Computed values

rSCAN run on platinum, external pressure of 10 GPa finished: mean atomic volume = 15 Å^3/atom [experimental value: Pt (Fm-3m) at ambient pressure: volume = 15.09 Å³/atom (diffraction)]
GGA-PBEsol run on monoclinic zirconium disulfide (P2₁/c, monoclinic) finished: mean atomic volume = 20 Å^3/atom
GGA-PBEsol run on rhombohedral PdNi (R3̄m, rhombohedral), (0001) plane strained biaxially by +0.75% finished: mean atomic volume = 13 Å^3/atom
PET-OMat-S (machine-learned potential) run on orthorhombic PdCoB (Fmmm, orthorhombic) finished: mean atomic volume = 10 Å^3/atom
GGA-PBE run on trigonal SnZn₂Se₂Te (P3̄m1, trigonal) finished: mean atomic volume = 24 Å^3/atom
GGA-PBEsol run on orthorhombic TaWMo₂Si₈ (Pmmm, orthorhombic), (100) plane strained biaxially by -0.75% finished: mean atomic volume = 13 Å^3/atom
optB88-vdW run on monoclinic GeSi₂C₂Sn (Cm, monoclinic), under uniaxial strain of +1.5% in the [010] direction finished: mean atomic volume = 16 Å^3/atom
PET-OMAD-S+D3(BJ) (machine-learned potential) run on orthorhombic In₂AlAs₃ (C222, orthorhombic) finished: mean atomic volume = 26 Å^3/atom
PET-OMat-S (machine-learned potential) run on Ga2TeS (Ima2), +0.75% biaxial strain in the (001) plane finished: mean atomic volume = 27 Å^3/atom
GGA-PBEsol run on trigonal Ni₂AuInBi (P3m1, trigonal) finished: mean atomic volume = 18 Å^3/atom
GGA-PBEsol run on Nb2CrSe4 (C2/m), +1% uniaxial strain along [100] (remark: doubtful) finished: mean atomic volume = 18 Å^3/atom [experimental value: unstrained Nb2CrSe4 (C2/m): volume = 19.17 Å³/atom (diffraction)]
GGA-PBEsol run on CaScGa8 (C2/m) finished: mean atomic volume = 19 Å^3/atom